When Pb2CdSnTe4 (#22) is calculated with PET-OMat-S (machine-learned potential), the average volume per atom is 33.2 Å³ per atom.

When MgHg5SeTe5 (#156) (under uniaxial strain of -2.25% in the [1-100] direction) is calculated with LAK, the average volume per atom is 35.8 Å³ per atom.

We ran PBEsol on CSi5 (C222) (+1.5% biaxial strain in the (010) plane) and found that its E_strain is 4.569 meV per atom and its avg. in-plane stress (+ = tension) is 2.947 GPa.

When Hf3Si5C8 (#156) is calculated with PBEsol, the theoretical energy gap is 1.05 eV.

When LaNiO2 (#123) (under uniaxial strain of +0.8% in the [001] direction) is calculated with r2SCAN, the average volume per atom is 13.2 Å³ per atom.

We ran AM05 on MgZn2O3 (#119) and found that its theoretical energy gap is 1.41 eV. Experiment gives MgZn2O3 (alloy, P63mc) a band gap of 3.99 eV (film, optical transmission).

We ran PBE0 on MgAgCl3 (R-3) and found that its theoretical energy gap is 5.27 eV.

When CsSn2Br5 (#140) (under uniaxial strain of +1.5% in the [110] direction) is calculated with HSE06, the theoretical energy gap is 3.18 eV. In the lab, unstrained CsSn2Br5 (I4/mcm) shows an optical gap of 3.3 eV (powder, diffuse reflectance).